Calculated properties

Crystal	Space group	System	Method	Result	expt.
B3O4NH2	P1	-	HSE06	calculated direct band gap 9.09 eV; ρ_calc 2.99 g/cm^3	-
Na2GeO2Te	P21	-	r²SCAN	calculated direct band gap 2.14 eV	-
KVMoO₆	P1	-	HSE06	calculated direct band gap 4.05 eV	-
RbClO4	I41/amd	-	HSE06	calculated direct band gap 7.64 eV	-
SrMn₃O₆	R3	-	r²SCAN	calculated direct band gap 0.92 eV	-
double perovskite Sr₂MgOsO₆	-	-	HSE06	calculated direct band gap 0.98 eV; ρ_calc 6.61 g/cm^3	-
AgBiSeBr2	Pnma	-	HSE06+D3	calculated direct band gap 2.04 eV; calculated band gap in the presence of spin-orbit coupling 1.40 eV; ρ_calc 7.07 g/cm^3; energy above the convex hull of competing phases 8 meV atom⁻¹	-
CsMn₃Br₆	I4/mmm	-	r2SCAN+U+rVV10	calculated direct band gap 1.57 eV	-
CoAuSe₂Br₄	P2₁	-	HSE06	calculated direct band gap 1.14 eV	-
NaLiTe	F-43m	-	HSE06	calculated direct band gap 3.35 eV	-
Rb₂MgSnO₄	Pnnm	-	HSE06	calculated direct band gap 4.48 eV	-
BaYCuFeO₅	P4mm	-	r2SCAN+U	calculated direct band gap 1.27 eV	-
CrZrF6	I4/mmm	-	r2SCAN+U	calculated direct band gap 1.72 eV	-
BCTSe (BaCu₂SnSe₄)	Ama2	-	HSEsol	calculated direct band gap 1.62 eV; ρ_calc 5.63 g/cm^3; energy above the convex hull of competing phases -25 meV atom⁻¹	optical gap = 1.72 eV (roughly, at an unstated temperature), density = 5.555 g/cm³ (orthorhombic, calculated from X-ray cell)
TaSBr3	P-1	-	HSE06	calculated direct band gap 2.62 eV	-
NiMnF₆	R3̄	-	HSE06	calculated direct band gap 3.74 eV	-
BaRu₂O₄	P2₁/m	spin-paired calculation	r²SCAN	calculated direct band gap 0.36 eV	-
cobalt metavanadate (CoV₂O₆)	I4/mmm	-	r²SCAN	calculated direct band gap 1.44 eV	-
diarsenic trisulfide (As₂S₃)	R3c	-	HSE06	calculated direct band gap 1.83 eV	As2S3 (phase not stated): smallest direct gap = 2.9 eV (single crystal, optical absorption and reflectivity)
Li₅Mn₄O₁₀	P1	-	r2SCAN+U	calculated direct band gap 0.95 eV	-
LiBaI₃	Cmcm	-	HSE06	calculated direct band gap 4.40 eV	-
Li₂CaSiSe₄	I4̄2m	-	HSE06	calculated direct band gap 2.71 eV	-
sodium hexachloropalladate (Na₂PdCl₆)	Fm3̄m	-	HSE06	calculated direct band gap 2.05 eV	-
Cs₂BiInF₆	Fm3̄m	-	HSE06	calculated direct band gap 2.89 eV	-